Computed values

compound  symmetry  system  theory  remark  result  observed
Ti4Mo2AlSn  R-3m  -  r²SCAN  -  D(E) averaged from about 0.2 eV below to about 0.2 eV above E_F 0.475 states/eV per atom  -
Au2LiNa  #123  under an applied pressure of 2 GPa  MACE-MPA-0 (machine-learned potential)  doubtful: it relaxed to a cell whose proportions differ from the given one's by over 8%  V/N 17.5 Å³/atom  -
In2PAs  #216  -  GGA-PBEsol  -  formation enthalpy -0.19 eV atom⁻¹  -
BaK2GeO4  #82  -  SevenNet-0 (machine-learned potential)  -  Hill shear modulus 10.83 GPa; VRH-averaged elastic modulus E 29.84 GPa; Hill-averaged Poisson ratio 0.378; longitudinal acoustic velocity (polycrystalline average) 3.980 km s⁻¹; transverse acoustic velocity v_T in polycrystalline form 1.763 km s⁻¹; Debye temperature from elastic wave velocities 214.8 K  -
CdCu3S2Se2  P3m1  -  GGA-PBEsol  -  D(E) averaged from about 0.2 eV below to about 0.2 eV above E_F 0.681 states/eV per atom  -
PdPtTe2Se2  #6  -  GGA-PBEsol  -  lattice parameter a 4.907 Å; b 3.908 Å; length of lattice vector c 6.770 Å; ρ 9.141 g/cm³; mean nearest-neighbour (NN) spacing 2.588 Å; β (conventional cell) 90.05 °  -
In6AlSb2As5  Cm  -  TPSS  doubtful: it includes the strain energy of another functional's geometry  formation enthalpy -0.18 eV atom⁻¹  -
AlGaAsSb  #160  -  GGA-PBEsol  -  bulk modulus K 61 GPa  -
HfC (hafnium monocarbide)  #194  -  rSCAN  -  D(E) averaged from about 0.2 eV below to about 0.2 eV above E_F 0.075 states/eV per atom  -
half-Heusler PdMnSb  -  spin-unpolarized  GGA-PBE  doubtful  D(E) averaged from about 0.4 eV below to about 0.4 eV above E_F 2.481 states/eV per atom  -
NiMn  #166  in the MoNi lattice  GGA-PBEsol  -  mean nearest-neighbour (NN) spacing 2.642 Å; average Mn-site bond length (12 nearest neighbors) 2.643 Å  -
4H-germanium  -  (10-10)-plane biaxial strain: -1.5%  LDA  -  computed band gap 0.00 eV  -
Al2BiScO6  #146  +1.6% axial strain in the [1-100] direction  GGA-PBE  -  energy relative to the unstrained structure 1.988 meV/atom; uniaxial stress (+ tensile, − compressive) 3.894 GPa  -
NiNbSi  #216  -  GGA-PBE  -  V/N 15.2 Å³/atom  -
SnHfSr2O6  #87  -  PBEsol0  -  computed E_g^dir 6.210 eV  -
CrRuCN  #186  under an applied pressure of 2.5 GPa  GGA-PBEsol  -  D(E) averaged from about 0.2 eV below to about 0.2 eV above E_F 0.668 states/eV per atom  -
Sn3SiO8  #10  -  B3LYP  -  computed E_g^dir 3.126 eV  -
TaZrTi2Si4  #6  -  PET-OMat-S (machine-learned potential)  -  V/N 15.7 Å³/atom  -
HfTi2ZrSi4  Pmmm  -  PET-OMAD-S (machine-learned potential)  -  V/N 15.7 Å³/atom  -
AgInS2  Aem2  -  GGA-PBEsol  -  ρ 4.965 g/cm³; mean nearest-neighbour (NN) spacing 2.452 Å; lattice parameter a 8.181 Å; b 8.189 Å; length of lattice vector c 11.45 Å  AgInS2 (chalcopyrite, I-42d): density 5 g/cm³ (X-ray)
fluorite-type strontium difluoride  -  -  MS2  -  V/N 16.3 Å³/atom  volume 15.54 Å³/atom (diffraction)
TaBiBr8  #10  -  PET-OMat-S+D3(BJ) (machine-learned potential)  without LO-TO splitting  ω_max(Γ) 249 1/cm  -
Ni2Co4MoTa  #38  -  GGA-PBE  -  magnetization M 0.11 Bohr magnetons per atom  -
MoCr2Eu2Si4  #14  -  PBE+U  -  magnetization M 1.11 Bohr magnetons per atom  -
Ru2NbTa  #99  under an applied pressure of 8 GPa  WC  doubtful: the average over energy may be far from the value at the Fermi level itself, and can even change the other way  D(E) averaged from about 0.4 eV below to about 0.4 eV above E_F 0.860 states/eV per atom  -
GeTe (germanium monotelluride)  #194  -  rev-vdW-DF2  -  V/N 27.5 Å³/atom  GeTe (Fm-3m): volume 27.16 Å³/atom (diffraction)
AlTl3  #187  under an applied pressure of 1 GPa  PW91  -  V/N 27.4 Å³/atom  -
Pb2O3 (dilead trioxide)  #14  +2.4% axial strain in the [100] direction  GGA-PBE  -  computed E_g^dir 1.233 eV  -
tetragonal BaTiO3  P4mm  -0.8% uniaxial strain along [001]  SevenNet-l3i5 (machine-learned potential)  -  V/N 13.4 Å³/atom  unstrained BaTiO3 (P4mm): volume 12.86 Å³/atom (diffraction)
defect chalcopyrite zinc indium telluride  -  (001) biaxial strain, ε_∥ = +1.6%, ε_⊥ = 0  HSE06@PBE  -  computed E_g^dir 1.396 eV  unstrained ZnIn2Te4 (I-4): smallest direct gap 1.87 eV (reflectivity)
Sn2SrCaO6  #123  -  LDA  -  formation enthalpy -2.47 eV atom⁻¹  -
NbTaS5  #8  -  MACE-MPA-0 (machine-learned potential)  -  Hill shear modulus 14.15 GPa; VRH-averaged elastic modulus E 38.08 GPa  -